{"formula": "Rh2PtNi", "sg": "P3m1", "xc": "DFT (PBEsol)", "density ρ [g/cm³]": 14.34, "average nearest-neighbor distance [angstrom]": 2.585, "a-axis length [angstrom]": 2.679, "unit cell dimension c [angstrom]": 8.564, "mean Rh-site bond distance (CN = 12) [angstrom]": 2.665}
{"formula": "c-HfO2", "measured": "HfO2 (P21/c): Debye temperature 484 K (polycrystal, from elastic constants, from sonic-resonance elastic moduli)", "xc": "SevenNet-l3i5+D3(BJ) (machine-learned potential)", "Debye temperature Θ_D from the average sound velocity [K]": 485.1}
{"formula": "TaNbMo2C2", "sg": "P3m1, No. 156", "case": "P3m1-ordered, unlike-pair fraction 20%", "xc": "DFT-LDA", "atomic volume [A^3/atom]": 12.8}
{"formula": "Mn2FeB2O6", "sg": "Pnnm", "xc": "r2SCAN meta-GGA", "magnetization M [μB/atom]": 0.00}
{"formula": "In2AlPAs2", "sg": "Cm, No. 8", "case": "+0.8% uniaxial deformation along [010]", "xc": "DFT-LDA", "orientationally averaged effective hole mass (harmonic average) [m₀]": 0.123, "elastic strain energy [meV per atom]": 0.393, "uniaxial stress σ (positive in tension) [GPa]": 0.732}
{"formula": "breithauptite (NiSb)", "sg": "P63/mmc", "case": "+2% uniaxial strain along [0001]", "measured": "unstrained NiSb (P63/mmc): volume 17.28 Å³/atom (diffraction)", "xc": "DFT (PBEsol)", "atomic volume [A^3/atom]": 17.0}
{"formula": "NbWB2", "sg": "Amm2", "xc": "DFT-LDA", "atomic volume [A^3/atom]": 10.5}
{"formula": "Li2O", "sg": "Fm-3m", "case": "+3.6% biaxial strain in the (110) plane", "measured": "unstrained Li2O (Fm-3m): volume 8.23 Å³/atom (diffraction)", "xc": "rigid-ion Morse (force field)", "atomic volume [A^3/atom]": 8.6}
{"formula": "SnGe2S3", "sg": "I4/mmm, No. 139", "xc": "SCAN", "theoretical electronic band gap [eV]": 0.00}
{"formula": "HfZrSeS3O2", "case": "free-standing 2D crystal, in-plane strain: +1%, biaxial", "xc": "PET-OMat-S (machine-learned potential)", "elastic strain energy [meV per atom]": 1.574, "average in-plane stress (tensile positive) [N/m]": 1.130}
{"formula": "ordered MgS0.5Se0.5", "sg": "P-4m2, No. 115", "xc": "DFT (PBEsol)", "lowest zone-center optical phonon frequency (negative if imaginary) [cm^-1]": 96.47, "mean electronic dielectric constant ε_∞": 4.436, "directionally averaged long-wavelength refractive index": 2.106, "birefringence n_∥ − n_⊥ relative to the optic axis": 0.002}
{"formula": "ordered Ge0.8Si0.2", "sg": "I-4m2, No. 119", "measured": "Ge0.8Si0.2 (hexagonal (lonsdaleite, 2H) random alloy, P63/mmc): band gap 0.57 eV (nanostructure, 4 K, photoluminescence)", "xc": "MS2", "theoretical E_g^dir [eV]": 0.663}
{"formula": "rock-salt NaBr", "sg": "Fm-3m", "xc": "DFT-LDA", "electron effective mass m* [m₀]": 0.30}
{"formula": "TiSnS4", "case": "free-standing 2D crystal", "xc": "PW91", "density of states N(E) averaged over approximately E_F ± 0.2 eV [states/eV per atom]": 0.151}
{"formula": "Ti4AlN3 MAX phase", "xc": "DFT (PBE)", "heat of formation [eV/atom]": -1.48}
{"formula": "WTe2", "case": "free-standing 2D crystal", "xc": "DFT (PBEsol)", "E_vac − E_VBM [eV]": 4.70}